Simulation summary

Mo2Zr Laves phase, P = 5 GPa by vdW-DF-C09 → theoretical Eg 0.00 eV; vs experimental value: Mo2Zr (Laves, Fd-3m) at ambient pressure: band gap 0 eV (a metal, no gap)
tetragonal Al2GaInN4 (P-42m, No. 111) by rSCAN → directionally averaged hole effective mass (harmonic mean) 0.528 m_e
WC-type NbN (P-6m2, No. 187), +2% strain applied along the [11-20] axis by DFT (LDA) → N(E) within ~0.2 eV of EF 0.121 states/eV per atom, direction-averaged ωp 1.842 eV, bulk resistivity × MFP, directional mean 52.61 10⁻¹⁶ Ω m², strain-induced change in total energy 6.832 meV atom⁻¹, σ_uniaxial (tensile > 0) 10.01 GPa; vs experimental value: NbN (Fm-3m): plasma energy 7.17 eV (film, 295 K, Drude-Lorentz fit to published optical spectra)
marcasite-type RuP2 by hybrid DFT (HSE06) → theoretical direct band gap 1.791 eV
tetragonal AlGaSb2 (P-4m2, No. 115), -1.2% (001) biaxial strain by DFT (r2SCAN) → me* 0.13 m_e
cubic AlRu2W (Fm-3m, No. 225) by DFT-PBEsol → N(E) within ~0.2 eV of EF 0.980 states/eV per atom, mean Fermi velocity ⟨vF⟩ 2.584 10⁵ m/s, GH 57.95 GPa, Young's modulus E in the Hill approximation 162.6 GPa, single-crystal elastic constant C11 299.4 GPa, single-crystal elastic constant C12 267.5 GPa
rock-salt BaS (Fm-3m, No. 225), -1.5% (111) biaxial strain by DFT-PBE → cell volume per atom 33.5 Å³ per atom; vs experimental value: unstrained BaS (Fm-3m): volume 32.58 Å³/atom (diffraction)
hexagonal AuLaGe (P6_3mc, No. 186) by SevenNet-0 (machine-learned potential) → cell volume per atom 24.4 Å³ per atom; vs experimental value: volume 23.45 Å³/atom (diffraction)
zinc-blende SiGe, -2.4% (001) biaxial strain by DFT (r2SCAN) → strain-induced change in total energy 13.51 meV atom⁻¹, average of the two in-plane principal stresses (tension taken as positive) -4.320 GPa
NaN3 (R-3m) by HSE06@PBE → theoretical direct band gap 5.772 eV
CoRhAl3 (P3m1) by DFT (r2SCAN) → enthalpy of formation -0.61 eV atom⁻¹
hexagonal Nb2TaZrN4 (P-6m2, No. 187) by DFT (r2SCAN) → single-crystal elastic constant C33 644.4 GPa, single-crystal elastic constant C44 175.3 GPa, ν_VRH 0.244, isotropic aggregate VP 7.700 km/s, speed of sound (shear waves, polycrystal) 4.480 km/s, Debye temperature derived from elastic moduli 666.7 K